{"formula": "SrPbSe2", "sg": "P4/mmm", "xc": "PET-OMAD-S (machine-learned potential)", "formation energy [eV per atom]": -1.31}
{"formula": "monoclinic Ca3Hg2P4 (calcium mercury phosphide)", "sg": "C2/m", "xc": "PBEsol", "V/N [Å³/atom]": 21.4}
{"formula": "hexagonal LuCuSn intermetallic", "sg": "P6_3mc", "xc": "r2SCAN", "electron-phonon resistivity at 300 K [μΩ-cm]": 18.4}
{"formula": "orthorhombic Hf4PdZn intermetallic", "sg": "Cmmm", "xc": "AM05", "calculated band-gap energy [eV]": 0.00}
{"formula": "As2OSe2", "sg": "C2/m", "xc": "MACE-MPA-0+D3(BJ) (machine-learned potential)", "lowest zone-center optical phonon frequency (negative if imaginary) [1/cm]": -179.3}
{"formula": "monoclinic Ru2O5 (ruthenium oxide)", "sg": "C2/m", "xc": "PBEsol", "formation energy [eV per atom]": -0.90}
{"formula": "LaAuSO2", "sg": "P21", "case": "-3.6% biaxial strain in the (001) plane, other dimensions held", "xc": "HSE06", "calculated lowest direct bandgap [eV]": 2.728, "strain energy E_s [meV/atom]": 20.87, "average in-plane normal stress (+ tensile, − compressive) [GPa]": -4.852}
{"formula": "hexagonal BaCuGa intermetallic", "sg": "P-6m2", "xc": "rSCAN", "DOS near E_F (about ±0.2 eV) [states/eV per atom]": 1.034, "avg. Fermi velocity v_F [10⁵ m/s]": 3.515}
{"formula": "rocksaline MgMoN2", "xc": "r2SCAN", "a [Å]": 2.911, "c lattice constant [Å]": 10.52, "calculated density [g/cm³]": 6.379, "mean nearest-neighbor separation [Å]": 2.127, "shortest N nearest-neighbour distance [Å]": 2.120, "distance from nitrogen to the furthest atom in its first coordination sphere [Å]": 2.148, "expt.": "a = 2.924 Å (powder XRD)"}
{"formula": "orthorhombic SrYAgSe3 (strontium yttrium silver selenide)", "sg": "Cmcm", "xc": "HLE16", "directionally averaged hole effective mass (harmonic mean) [m_0]": 0.660}
{"formula": "AgCuAl2", "sg": "I-4m2", "xc": "GAM", "V/N [Å³/atom]": 15.3}
{"formula": "hexagonal TaVB4 (tantalum vanadium boride)", "sg": "P6/mmm", "xc": "LDA", "formation energy [eV per atom]": -0.76}
{"formula": "monoclinic CsRb2Ir3S6 (cesium rubidium iridium sulfide)", "sg": "Cm", "case": "(001) biaxial strain, ε_∥ = +2%, ε_⊥ = 0", "xc": "DD-RSH-CAM", "calculated band-gap energy [eV]": 2.68}
{"formula": "trigonal NaLiSrSe2 (sodium lithium strontium selenide)", "sg": "P3m1", "xc": "r²SCAN+rVV10", "mixing enthalpy with respect to P-3m1 Li2SrSe2 and P-3m1 Na2SrSe2 [meV/atom]": 28.43}
{"formula": "rhombohedral MgHg3SeTe3", "sg": "R3m", "case": "under biaxial strain of -1.6% in the (0001) plane", "xc": "r2SCAN", "V/N [Å³/atom]": 32.9}
{"formula": "NaHgSbS4", "sg": "I-4", "xc": "LDA", "calculated band-gap energy [eV]": 1.29}
{"formula": "trigonal KLiZnO2 (potassium lithium zinc oxide)", "sg": "P3m1", "xc": "r2SCAN", "directionally averaged lattice thermal conductivity κ_L at 300 K [W m⁻¹ K⁻¹]": 6.754, "basal-plane (⊥ c) lattice thermal conductivity at T = 300 K [W m⁻¹ K⁻¹]": 7.743, "κ_L,c(300 K) [W m⁻¹ K⁻¹]": 4.776, "orientation-averaged phonon thermal conductivity at 300 K for isotopically pure material [W m⁻¹ K⁻¹]": 6.865}
{"formula": "tetragonal AgAl3As2Te2", "sg": "P-4m2", "case": "(100) biaxial strain, ε_∥ = +1.6%, ε_⊥ = 0", "xc": "DD-RSH-CAM", "calculated band-gap energy [eV]": 1.58}
{"formula": "B2 rhodium aluminide", "xc": "LDA", "V/N [Å³/atom]": 12.8}
{"formula": "orthorhombic La4O4TeS", "sg": "Cmmm", "case": "under biaxial strain of +0.8% in the (100) plane", "xc": "r2SCAN", "a [Å]": 5.711, "lattice parameter b [Å]": 13.01, "c lattice constant [Å]": 5.783, "calculated density [g/cm³]": 6.023, "mean nearest-neighbor separation [Å]": 2.601, "shortest La nearest-neighbour distance [Å]": 2.376}
{"formula": "L12 Pt3In", "sg": "Pm-3m", "case": "+1.5% uniaxial strain along [111]", "xc": "PET-OMAD-S (machine-learned potential)", "V/N [Å³/atom]": 16.0, "expt.": "unstrained Pt3In (Pm-3m): volume 15.86 Å³/atom (diffraction)"}
{"formula": "orthorhombic hafnium monosilicide", "sg": "Cmcm", "xc": "r2SCAN", "remark": "doubtful", "avg. Fermi velocity v_F [10⁵ m/s]": 5.421}
{"formula": "orthorhombic BaSrCdAs2 (barium strontium cadmium arsenide)", "sg": "Cmc2_1", "case": "under biaxial strain of -3% in the (001) plane", "xc": "r2SCAN", "lowest zone-center optical phonon frequency (negative if imaginary) [1/cm]": 62.09}
{"formula": "rhombohedral Mg2CdZn2Se5 (magnesium cadmium zinc selenide)", "sg": "R3m", "case": "under biaxial strain of +1% in the (0001) plane", "xc": "r2SCAN", "V/N [Å³/atom]": 25.6}
{"formula": "tetragonal CaNbNO2", "sg": "I4cm", "xc": "vdW-DF3-opt1", "remark": "doubtful", "directionally averaged hole effective mass (harmonic mean) [m_0]": 0.496}
{"formula": "trigonal BaIrRhO6 (barium iridium rhodium oxide)", "sg": "P312", "xc": "PBEsol+DMFT", "maximum dynamically screened moment of a d shell in the paramagnetic state [μB]": 0.050, "largest instantaneous d-shell magnetic moment [μB]": 1.275, "quasiparticle mass enhancement factor m*/m_b": 1.012}
{"formula": "tetragonal Zr2Al intermetallic", "sg": "I4/mcm", "xc": "r2SCAN", "ρλ figure of merit for c-axis transport [10⁻¹⁶ Ω m²]": 9.630}
{"formula": "orthorhombic Y2InSbO7", "sg": "Ama2", "xc": "DD-r²SCANH+SOC", "calculated lowest direct bandgap [eV]": 5.620, "expt.": "Y2InSbO7 (pyrochlore, Fd-3m): optical gap 2.62 eV"}
{"formula": "monoclinic CuGaSeS", "sg": "Cc", "xc": "PET-OMat-S (machine-learned potential)", "formation energy [eV per atom]": -0.52}
{"formula": "CsNa2CuO2", "sg": "I4/mmm", "xc": "GAM", "calculated band-gap energy [eV]": 1.56}
{"formula": "orthorhombic nickel diphosphide", "sg": "Pnnm", "case": "at the lattice parameters of NiAs2", "xc": "HSE06", "DOS near E_F (about ±0.2 eV) [states/eV per atom]": 0.257}
{"formula": "orthorhombic Si5C3", "sg": "Amm2", "case": "at 12 GPa", "xc": "TM", "V/N [Å³/atom]": 11.2}